InMg2AgTe4 (space group I-42m, #121), substitutional Si on the In site by the study of a defect in HSE06 (with r2SCAN+rVV10's lattice and size correction) => Si's donor level below the conduction-band bottom, by HSE06 0.43 eV, defect's acceptor level by HSE06, above the valence-band top 1.94 eV, defect's deepest level by HSE06, from the nearer band edge 0.43 eV
CrC7O5NHF2 (space group P-1, #2) by r2SCAN+rVV10 => volume 13.1 Å³/atom [lab value: volume = 13.96 Å³/atom (128 K, diffraction)]
Fe42WSi13As2 (space group I4mm, #107) by DFT (r2SCAN) => density 7.61 g/cm³, energy above competing phases 39 meV/atom, cohesive energy 4.83 eV/atom, states at Fermi level 0.64 per eV per atom
TiGe2O6 (space group Pbcn, #60), neutral missing O atom, O-rich chemical potentials by DFT (r2SCAN) => formation energy 4.74 eV
SnTi2N (space group P63/mmc, #194), (10-10) slab by DFT (r2SCAN) => adsorption energy of whole H2O in r2SCAN -0.81 eV
VBaCsO4 (space group Pnma, #62) by DFT (r2SCAN) => mean surface energy of the equilibrium shape 0.43 J/m², share of the equilibrium shape on its main form of face 45 %, flatness of the equilibrium shape 1.15, elongation of the equilibrium shape 1.04, sphericity of the equilibrium shape 0.93, formation energy of a 5 nm particle -2.796 eV per atom
Ag4Hg4V3O16As (space group C2, #5) by DFT (r2SCAN) => formation energy -1.30 eV/atom
SnRhTm (space group P-62m, #189) by DFT (r2SCAN) (remark: 4f moments left out) => magnetic moment 0.00 μB/atom
Be2BaAs2 (space group P-3m1, #164) by r2SCAN+rVV10 => bulk modulus 66 GPa
FeGa7BAs9O36 (space group C2, #5) by r2SCAN+U (remark: the magnetic order is undecided) => largest atomic moment 3.82 μB, magnetisation 0.08 T, lead of parallel spins over the best other order 0.0 meV per magnetic atom
Mn9Fe11Ge12 (space group P-62m) by DFT (r2SCAN) => density 7.63 g/cm³, energy above competing phases 48 meV/atom, cohesive energy 4.06 eV/atom, states at Fermi level 0.48 per eV per atom
CuPS (space group Pbcn) by an optimally tuned hybrid with spin-orbit coupling => theoretical band gap 1.30 eV
AlMg2NaTe4 (space group P-42m, #111) by r2SCAN+rVV10 => formation energy -0.86 eV/atom
MgSe (space group Cmc21) by hybrid DFT (HSE06) => theoretical least direct gap 2.99 eV [lab value: MgSe (zincblende, F-43m): band gap = 4.0 eV]
TiZrHfN3 (space group P3112, #151) by DFT (r2SCAN) (remark: the magnetic order is undecided) => magnetic moment 0.00 μB/atom
TaErO4 (space group C2/c, #15) by DFT (r2SCAN) (remark: 4f moments left out) => magnetic moment 0.00 μB/atom
Th3Ca2Ge3C (space group P63/mcm, #193), (0001) slab by DFT (r2SCAN) => surface energy 1.11 J/m2
GaIr4Fe2Li (space group P4/mmm, #123) by DFT (r2SCAN) => magnetic moment 1.09 μB/atom
Ac5BaSb2Te4 (space group P4/mmm, #123) by r2SCAN+rVV10 => bulk modulus 52 GPa
Ti15P2S31 (space group R3m, #160) by HSE06+D3 => volume 19.7 Å³/atom
Ti6Hf3AgS18 (space group P-3m1, #164) by DFT (r2SCAN) => density 4.18 g/cm³, energy above competing phases 18 meV/atom, cohesive energy 5.21 eV/atom, states at Fermi level 0.33 per eV per atom
Al2Zn12LiCs (space group P-3m1, #164) by r2SCAN+rVV10 => bulk modulus 64 GPa
litidionite (CuNaKSi4O10) by DFT (r2SCAN) (remark: the magnetic order is undecided) => magnetic moment 0.06 μB/atom
SrBaC3 (space group Cm, #8), temperature: 300, carriers: electrons, doping: 19 by DFT (r2SCAN) => ratio of the best axis's peak power factor with electrons at 300 K by AMSET to the worst axis's at that doping 3.5, peak figure of merit with electrons at 300 K for an assumed lattice 0.17, electrons' deformation potential 2.9 eV, electronic permittivity, as AMSET was given it 7.4
Ti16Ge8O47Se (space group P1, #1), non-spin-polarized by hybrid DFT (HSE06) => density 2.57 g/cm³
Au2PtSe4 (space group P2/m, #10) by r2SCAN+D4 => bulk modulus 30 GPa
Nb4Ta6O22BrF3 (space group P1, #1) by r2SCAN+D4 => density 5.95 g/cm³, energy above competing phases 83 meV/atom, states at Fermi level 0.19 per eV per atom
Mg2VO3 (space group P-3m1) by r2SCAN+U => elongation of the equilibrium shape 1.02, flatness of the equilibrium shape 1, share of the equilibrium shape on its main form of face 100 %, mean surface energy of the equilibrium shape 1.19 J/m², formation energy of a 5 nm particle -2.638 eV per atom, sphericity of the equilibrium shape 0.81
AlCuGe2P4 (space group Pc, #7) by DFT (r2SCAN) => volume 19.4 Å³/atom
MgCu2O4 (space group I41/amd, #141) by PET-MAD corrected by r2SCAN+U, by classical dynamics (remark: an upper limit) => log10 of O's tracer diffusion coefficient (or its upper limit) at 1200 K with 2% of its sites empty, in dynamics under a potential corrected by DFT -7.69 cm²/s, log ionic conductivity of O (or its upper limit) at 1200 K with 2% of its sites empty -2.19 log₁₀ of S/cm
PtCu6O8 (space group P2/m, #10) by hybrid DFT (HSE06) => formation energy -0.56 eV/atom
Ni18Ge7Si2 (space group P-6m2) by DFT (r2SCAN) => theoretical band gap 0.00 eV